1. Hf3Si3N8 [P-6, No. 174]: PBEsol calculated bandgap 2.23 eV
2. ZrTi9Ge6 [Amm2]: rSCAN DOS near EF (about ±0.4 eV) 0.668 states/eV per atom
3. pyrolusite (MnO2), biaxial ε∥ = -1.5%, (001) plane: LDA net magnetic moment μ 0.00 μ_B/atom
4. Sc5Y2N7 [R-3m, No. 166], +3% biaxial strain in (0001), no Poisson relaxation: LDA average distance from each atom to its closest neighbor 2.308 angstrom, smallest first-neighbour distance of yttrium 2.386 angstrom, longest Y–X distance (X = first-shell neighbor) 2.387 angstrom
5. Hf2S [P63/mmc, No. 194], pressurized to 4 GPa: r2SCAN (remark: doubtful: the average over energy may be far from the value at the Fermi level itself, and can even change the other way) DOS near EF (about ±0.2 eV) 0.361 states/eV per atom
6. hexagonal close-packed Y, uniaxial strain ∥ [11-20]: +0.75%: r2SCAN avg. transverse strain εT -0.188 %
7. Ge2ZrTiO8 [P2], +0.75% biaxial strain in the (001) plane: rigid-ion Morse (force field) volume 11.6 Å³ per atom
8. fluorite-type SnO2, cell parameters taken from ZrO2: PBE frequency of the lowest Γ-point optical mode (negative values denote imaginary frequencies) 312.3 1/cm
9. AlScN2 [P3m1, No. 156], pressurized to 6 GPa: GW (G0W0 from PBE) calculated smallest valence-to-conduction band gap at the same k-point 4.495 eV
10. AlScIn4N6 [P3m1, No. 156]: PBEsol calculated bandgap 0.69 eV
11. ZnMg5O6 [C2/m, No. 12]: revPBE+D3(BJ) (remark: doubtful) orientationally averaged effective hole mass (harmonic average) 2.161 m0
12. h-BN [P63/mmc, No. 194], starting from the P63/mmc structure: GFN1-xTB (tight binding) volume 9.2 Å³ per atom; vs observed: volume 9.04 Å³/atom (diffraction)
13. In2Sn3O6 [I4/mmm, No. 139], cell parameters taken from Pb3In2O6: HSE06 calculated bandgap 0.86 eV
14. Pb5S2SeTe2 [R3m]: MACE-MPA-0 (machine-learned potential) (remark: without LO-TO splitting) ω_max(Γ) 238 1/cm
15. SnSi5Ge6 [Pm, No. 6], +1.8% shear, axes [010] and [100]: HSE06 calculated smallest valence-to-conduction band gap at the same k-point 0.931 eV
16. WS3 [Imma, No. 74], +2% biaxial strain in (010), no Poisson relaxation: PET-OMat-S (machine-learned potential) strain energy Es 10.23 meV/atom, ⟨σ∥⟩ (tension positive) 3.807 GPa
17. Ge2CO6 [C222, No. 21], pressurized to 5 GPa: PBE unit-cell parameter a 4.918 angstrom, cell length b 8.506 angstrom, length of lattice vector c 5.527 angstrom, density 3.638 g cm⁻³, average distance from each atom to its closest neighbor 1.541 angstrom, smallest first-neighbour distance of carbon 1.381 angstrom
18. Mg2Cu [Fddd]: EAM (force field) (remark: doubtful: it relaxed to a cell whose proportions differ from the given one's by over 8%) volume 19.6 Å³ per atom; vs observed: volume 18.22 Å³/atom (diffraction)
19. MnPTe3 [C2/m, No. 12]: rev-vdW-DF2 volume 26.2 Å³ per atom
20. hexagonal YAlO3 [P63/mmc]: PBE (remark: doubtful: it includes the strain energy of another functional's geometry) relative total energy (Pm-3m phase taken as zero) -56.22 meV/atom
21. AlNO4 [P3121, No. 152]: PBEsol volume 9.8 Å³ per atom
22. Rh3Ir3HfAs4 [Amm2, No. 38]: rev-vdW-DF2 volume 15.9 Å³ per atom
23. Na2TaNbO6 [R3], -0.75% uniaxial strain along [0001]: PBE unit-cell parameter a 5.558 angstrom, length of lattice vector c 13.72 angstrom, density 5.646 g cm⁻³, average distance from each atom to its closest neighbor 2.027 angstrom, longest Na–X distance (X = first-shell neighbor) 2.610 angstrom, avg. transverse strain εT 0.174 %
24. cubic Laves phase Ni2Gd: r2SCAN (remark: doubtful: it includes the strain energy of another functional's geometry) formation enthalpy -0.33 eV atom⁻¹